Simulation summary

Task: estimate the rev-vdW-DF2 result for ordered VSnS1.5Se2.5 in P3m1, #156 (magnetic ordering: ferromagnetic).
Answer: DOS near E_F (about ±0.4 eV) 0.494 states/eV per atom, spin polarisation near the Fermi level 67.22 % and maximum local spin moment 1.272 μB

Q: What does PBEsol+SOC give for Au2Ni7 in P-31m, #162?
A: The magnetic moment per atom is 0.4 μB/atom.

Task: estimate the DFT (PBEsol) result for Al2LaO6Y in Pmma, #51 (Pmma ordered phase, 67% dissimilar pairs) (remark: doubtful).
Answer: directionally averaged hole effective mass (harmonic mean) 1.294 mₑ

Q: What does DFT (PBEsol) give for Nb2V3Fe in R-3m (-0.8% biaxial strain in the (0001) plane)?
A: The atomic volume is 14 Å³/atom.

Q: What does DFT (PBEsol) give for AlAs3Ga4N2 in R3m, #160 (under uniaxial strain of +1% in the [1-100] direction)?
A: The atomic volume is 18 Å³/atom.

Task: estimate the HSE06+D3(BJ) result for C3H6N8 in P-1, #2 (-1% biaxial strain parallel to (001)).
Answer: calculated VBM–CBM gap 5.2 eV

Task: estimate the HSE03 result for Fe2Mn in C2/m (+1.5% uniaxial strain along [010]).
Answer: magnetic moment per atom 0.0 μB/atom

Task: estimate the HSE06 hybrid DFT result for Ag4NiSc5 in P4/mmm, #123.
Answer: E_f -0.3 eV per atom

As measured, B2Co3Y (P6/mmm) has a volume of 11.11 Å³/atom (diffraction).
Task: estimate the DFT (PBEsol) result for B2Co3Y in P6/mmm, #191.
Answer: atomic volume 11 Å³/atom

Task: estimate the DFT-LDA result for C3H12AlN in R3m, #160 (+1.2% biaxial strain parallel to (11-20)) (remark: doubtful).
Answer: directionally averaged hole effective mass (harmonic mean) 3.090 mₑ

Q: What does r2SCAN meta-GGA give for Co2GaIr2Mn2Si in P-4m2, #115 (ε_biax = +1.5% in the (001) plane, all other strains zero)?
A: The magnetic moment per atom is 1.1 μB/atom.

Task: estimate the PET-OMAD-S (machine-learned potential) result for Ta11W in Cmmm, #65.
Answer: bulk elastic modulus 182 GPa

Q: What does RPA@r2SCAN give for IrRu7 in Fm-3m, #225?
A: The E_f is 0.1 eV per atom.

Q: What does DFT (PBEsol) give for CoNi5 in P-62m, #189 (remark: without LO-TO splitting)?
A: The ω_max(Γ) is 307 1/cm.

Task: estimate the r2SCAN meta-GGA result for CuTa2Sb3 in P-4m2.
Answer: atomic volume 20 Å³/atom

Q: What does DFT (PBEsol) give for Pd2SbSn in Amm2, #38?
A: The calculated VBM–CBM gap is 0.0 eV.

Task: estimate the AM05+SOC result for Pt4NiHg in P4/mmm.
Answer: magnetic moment per atom 0.2 μB/atom

Task: estimate the DFT (PBEsol) result for Ac2NaOsSe6 in Fm-3m, #225 (remark: without LO-TO splitting).
Answer: ω_max(Γ) 327 1/cm

Task: estimate the MACE-MPA-0 (machine-learned potential) result for CuIn4Ni7 in P-6m2, #187.
Answer: lowest zone-center optical phonon frequency (negative if imaginary) -55.93 1/cm

Task: estimate the HSE06 hybrid DFT result for AsGaIn2P2 in Immm, #71 (at a pressure of 10 GPa).
Answer: DOS near E_F (about ±0.2 eV) 0.379 states/eV per atom

Task: estimate the OFR2 result for CsMnC3N3 in Fm-3m (-0.75% uniaxial strain along [111]).
Answer: magnetic moment per atom 0.1 μB/atom

Q: What does HSE06 hybrid DFT give for BaBiHgRb in F-43m, #216?
A: The length of lattice vector a is 8.589 Å, the ρ is 6.630 g/cm³ and the mean NN distance is 3.719 Å.

Task: estimate the GW (G0W0 from HSE06) result for CCuNO in Pm, #6.
Answer: calculated min. direct gap 2.709 eV and median optical transition energy 5.903 eV

Q: What does WC give for FePtCu in Imm2 (spins parallel)?
A: The DOS near E_F (about ±0.4 eV) is 0.597 states/eV per atom, the spin polarisation near the Fermi level is -46.55 % and the maximum local spin moment is 2.915 μB.

Task: estimate the GW (G0W0 from PBEsol) result for ordered Hf0.8Zr0.2S2 in C2/m, #12 (+3% shear deformation between [010] and [001]).
Answer: calculated VBM–CBM gap 1.7 eV

Task: estimate the MACE-MPA-0 (machine-learned potential) result for Cs2TlPO4 in Imm2.
Answer: E_f -2.0 eV per atom

Q: What does PET-OMat-S (machine-learned potential) give for Ni2SbZr in P6_3/mmc, #194?
A: The C44 is 74.72 GPa, the Hill-averaged Poisson ratio is 0.316, the speed of sound (longitudinal, polycrystalline) is 5.152 km/s, the aggregate shear-wave velocity V_S is 2.672 km/s and the Debye temperature from elastic wave velocities is 352.7 K.

Task: estimate the r2SCAN+D3(BJ) result for ReS6V2 in Cm, #8 (under uniaxial strain of -0.75% in the [010] direction).
Answer: longest V bond length in the first coordination shell 2.338 Å and ⟨ε_⊥⟩ 0.167 %

Q: What does r2SCAN meta-GGA give for SrAg2S2 in I41/amd (+1.5% uniaxial strain along [100], other dimensions held)?
A: The calculated min. direct gap is 2.499 eV.

Q: What does r2SCAN meta-GGA give for CCu2La2Si2 in C2/m, #12?
A: The E_f is -0.4 eV per atom.

Task: estimate the r2SCAN meta-GGA result for Al3BNP3 in Cm (-1% biaxial strain in the (010) plane).
Answer: optical absorption threshold at 10 per micron 2.879 eV, reflectance (589 nm) 27.98 %, refractive index n (λ = 589 nm) 3.240, k (589 nm) 0.129, refractive index n (λ = 193 nm) 2.153 and k (193 nm) 2.675

Q: What does r2SCAN meta-GGA give for MgO3Zn2 in I-4m2, #119 (+1% biaxial strain parallel to (110))?
A: The atomic volume is 12 Å³/atom.